Simulation summary

| formula | symmetry | method | remark | formation energy [eV per atom] | measured |
|---|---|---|---|---|---|
| tetragonal CrTiNbN3 | I4mm, No. 107 | HSE06 | not the ground state; doubtful: it includes the strain energy of another functional's geometry | -1.13 | - |
| tetragonal YPdAl5 | P4/mmm, No. 123 | PBEsol | - | -0.54 | - |
| monoclinic Zr2PtCo | P21/m, No. 11 | MACE-MPA-0 (machine-learned potential) | - | -0.71 | - |
| tetragonal Hf5Se4 | I4/m, No. 87 | optB88-vdW | - | -0.96 | - |
| NbAg | P4/nmm | SCAN | - | 0.23 | - |
| tetragonal Co2Pt3Ni2 | I4mm, No. 107 | SOGGA | doubtful: it includes the strain energy of another functional's geometry | -0.03 | - |
| cubic LuCu5 | - | r2SCAN-L | - | -0.18 | formation enthalpy = -113 kJ/mol (give or take 0.02, by direct synthesis calorimetry) |
| hexagonal HgCu5 | P-62m, No. 189 | r2SCAN+D4+SOC | - | 0.08 | - |
| hexagonal MoNi3 | P63/mmc, No. 194 | PET-OMat-S (machine-learned potential) | - | -0.02 | - |
| orthorhombic HfNiSi3 | Cmmm, No. 65 | r2SCAN+rVV10 | - | -0.56 | - |
| MoTiS2Te2 | P-6m2 | LDA | doubtful: it includes the strain energy of another functional's geometry | -0.80 | - |
| Ni9AuSi2 | P4/mmm | PBEsol | - | -0.30 | - |
| trigonal Ga3Al3P4Sb2 | P3m1, No. 156 | PBEsol | - | -0.27 | - |
| MnFe2 | Fmmm | r2SCAN | doubtful: it includes the strain energy of another functional's geometry | 0.23 | - |
| tetragonal Hg2Cd5S7 | I-4m2, No. 119 | SevenNet-0 (machine-learned potential) | - | -0.49 | - |
| Pb6S2SeTe3 | C2/m | PBEsol | - | -0.44 | - |